First-principles data

1. wurtzite zinc telluride, +1.5% uniaxial strain along [0001]: bond-order (force field) atomic volume 28 A^3/atom [measured: unstrained ZnTe (P63mc): volume = 27.59 Å³/atom (diffraction)]
2. TiNbRu2 (space group C2/m): PET-OMat-S (machine-learned potential) atomic volume 15 A^3/atom
3. Cu2STe2 (space group No. 12): r²SCAN+SOC atomic volume 23 A^3/atom
4. Sc2InGaO6 (space group P-3m1): HSE atomic volume 12 A^3/atom
5. Li3LaAs2 (space group P-3m1): SevenNet-l3i5 (machine-learned potential) atomic volume 19 A^3/atom
6. Sc3Ru3Ge2Si (space group P-62m): MACE-MPA-0 (machine-learned potential) atomic volume 16 A^3/atom
7. potassium lithium telluride KLiTe (space group No. 187): SevenNet-0 (machine-learned potential) atomic volume 32 A^3/atom [measured: KLiTe (P4/nmm): volume = 30.12 Å³/atom (diffraction)]
8. scandium molybdenum nitride ScMoN3 (space group No. 40), +4.5% biaxial strain in the (100) plane: r²SCAN atomic volume 14 A^3/atom
9. SrHg2In2 (space group I4/mmm): GGA-PBEsol atomic volume 26 A^3/atom
10. intermetallic Hf2TiZr6Ag3 (space group No. 65), -1.5% biaxial strain in the (001) plane: GGA-PBEsol atomic volume 20 A^3/atom
11. intermetallic Sc2ZrMg (space group No. 47): PET-OMat-S (machine-learned potential) atomic volume 24 A^3/atom
12. Li3S3SeV (space group No. 160): GGA-PBEsol atomic volume 26 A^3/atom
13. SbScSnTe4 (space group No. 160): r²SCAN+rVV10 atomic volume 31 A^3/atom
14. intermetallic Ti2MoCu (space group No. 123): MS1 atomic volume 15 A^3/atom
15. CdCu2GeTe4 (space group No. 121), at 2 GPa: MACE-MPA-0+D3(BJ) (machine-learned potential) atomic volume 27 A^3/atom
16. Cl3Mg3P (space group No. 6): PET-OMat-S (machine-learned potential) atomic volume 28 A^3/atom
17. hafnium zirconium titanium oxide Hf2ZrTiO8 (space group No. 35), +2.4% biaxial strain in the (001) plane: HSE atomic volume 12 A^3/atom
18. indium gallium antimonide In5GaSb6 (space group No. 156): PET-MAD-S 1.6 (machine-learned potential) atomic volume 34 A^3/atom
19. BaO6SrWZn (space group No. 216): GGA-PBEsol atomic volume 13 A^3/atom
20. cesium potassium bromide CsKBr2 (space group No. 166): PET-MAD-S 1.6 (machine-learned potential) atomic volume 42 A^3/atom
21. SrZnCdF6 (space group P312): SevenNet-0 (machine-learned potential) atomic volume 16 A^3/atom
22. scandium aluminum nitride Sc3AlN4 (space group No. 139), -1% biaxial strain in the (001) plane: HSE atomic volume 11 A^3/atom
23. intermetallic AgCo2Al3 (space group No. 123): PET-OMAD-S (machine-learned potential) atomic volume 13 A^3/atom
24. strontium aluminum sulfide SrAl4S7 (space group No. 15), -1% uniaxial strain along [010]: r²SCAN atomic volume 24 A^3/atom